Simulation summary

According to PBEsol, TaNb3N4 (space group C2) (+2.25% shear strain between [100] and [001]) has a strain-induced change in total energy of 4.936 meV/atom and a shear stress of 6.620 GPa.

According to PET-OMat-S (machine-learned potential), hexagonal LaBr<sub>3</sub> (space group P6<sub>3</sub>/m, hexagonal) has an atomic volume of 32 Å3/atom. Experimentally, it has a volume of 30.98 Å³/atom (diffraction).

At the PET-OMat-S (machine-learned potential) level, hcp Co (+2.4% biaxial strain in the (0001) plane, other dimensions held) (remark: without LO-TO splitting) shows a highest Γ-point phonon frequency of 249 cm⁻¹.

At the revTPSS level, Ni<sub>2</sub>FeMo (space group Pmmm, orthorhombic) shows an electronic density of states near the Fermi level (within about 0.4 eV) of 0.922 states/eV per atom and a maximum site-projected spin moment of 2.414 μB.

According to PET-OMat-S (machine-learned potential), FeCoO2 (space group P4/mmm) (remark: not the ground state) has an atomic volume of 10 Å3/atom.

According to r2SCAN, TaPb<sub>2</sub>AlO<sub>6</sub> (space group Pmm2, orthorhombic) has an atomic volume of 12 Å3/atom.

At the PBE+D3(BJ) level, Bi<sub>2</sub>Sb<sub>2</sub>SeTe<sub>5</sub> (space group Cm, monoclinic) (+4.5% uniaxial strain along [010]) shows an atomic volume of 32 Å3/atom.

At the revTPSS level, CoAg (space group P-6m2) (remark: doubtful: it includes the strain energy of another functional's geometry) shows an E<sub>f</sub> of 0.4 eV per atom.

At the r2SCAN level, HfTa3C4 (space group Pm-3m) shows a compression modulus of 313 GPa.

According to rev-vdW-DF2, WHfS2Te2 (space group P-6m2) (-2% biaxial strain in the (0001) plane) has a cell parameter a of 3.455 angstrom, a c of 13.24 angstrom, a density of 8.268 g cm⁻³, an average distance from each atom to its closest neighbor of 2.641 angstrom, a d<sub>min</sub>(Hf–first shell) of 2.547 angstrom and a longest Hf bond length in the first coordination shell of 2.547 angstrom.

At the WC level, WZrSnSe<sub>6</sub> (space group P3m1, trigonal) (at 2 GPa) shows an electronic density of states near the Fermi level (within about 0.2 eV) of 0.243 states/eV per atom.

According to HSE06@PBE, Na4Au2SbAs (space group Amm2) (-0.75% biaxial strain in the (100) plane) has a theoretical direct gap E<sub>g</sub>,dir of 0.720 eV.

At the PBEsol level, In<sub>2</sub>Au<sub>2</sub>SeS<sub>3</sub> (space group C2, monoclinic) (remark: doubtful) shows a mean electronic dielectric constant ε<sub>∞</sub> of 9.446 and a directionally averaged long-wavelength refractive index of 3.073.

According to MACE-MPA-0 (machine-learned potential), La3FeAl2O9 (space group Cmmm) (+4.5% biaxial strain in the (001) plane, other dimensions held) has a strain-induced change in total energy of 53.12 meV/atom and an average in-plane stress (σ<sub>xx</sub> + σ<sub>yy</sub>)/2 (tensile > 0) of 14.86 GPa.

According to PBE, MnFePd3Ni3 (space group Amm2) has a longest Mn bond length in the first coordination shell of 2.714 angstrom.

At the LDA level, TaSbO<sub>5</sub> (space group Pm, monoclinic) shows a hole conductivity effective mass (directional harmonic mean) of 1.957 m_e, a polycrystalline shear modulus in the Voigt-Reuss-Hill approximation of 69.17 GPa, an aggregate Young's modulus Y (VRH) of 185.1 GPa, a Poisson's ratio (Voigt–Reuss–Hill average) of 0.338 and a longitudinal sound velocity v<sub>l</sub> (polycrystalline) of 6.497 km/s.

According to HSE06@PBE, BiSb<sub>3</sub>SeTe<sub>5</sub> (space group Cm, monoclinic) (+2.4% biaxial strain in the (010) plane) (remark: doubtful: the gap is so narrow that the bands may be crossed or inverted) has a theoretical E<sub>g</sub> of 0.0 eV.

At the PBEsol level, PbGe<sub>7</sub> (space group P3m1, trigonal) shows a density of 5.963 g cm⁻³, an average distance from each atom to its closest neighbor of 2.492 angstrom, a cell parameter a of 4.107 angstrom, a c of 13.64 angstrom and a ⟨d⟩ from the Pb site to its 4 NNs of 2.660 angstrom.

According to PBE, WZrO<sub>5</sub> (space group I4mm, tetragonal) has an atomic volume of 20 Å3/atom.

According to r²SCAN+SOC, YAgCs<sub>2</sub>Br<sub>6</sub> (space group Fm-3m, cubic) has an atomic volume of 36 Å3/atom.

At the HSEsol level, ZnCdSSe (space group P3m1, trigonal) (+2.4% uniaxial strain along [0001]) shows a theoretical direct gap E<sub>g</sub>,dir of 1.447 eV. As measured, Cd0.5Zn0.5S0.5Se0.5 (wurtzite, P63mc) has a band gap of 2.45 eV (film, 300 K, optical transmission).

At the SevenNet-0+D3(BJ) (machine-learned potential) level, TlGaBi<sub>2</sub>O<sub>6</sub> (space group P-6m2, hexagonal) shows a C44 of 52.06 GPa.

According to PW91, CsBa2 (space group P63/mmc) (on the lattice of CsK2) has an electronic density of states near the Fermi level (within about 0.4 eV) of 0.971 states/eV per atom.

At the PBE level, Sn<sub>5</sub>HfN<sub>8</sub> (space group I-4, tetragonal) shows a theoretical E<sub>g</sub> of 0.4 eV.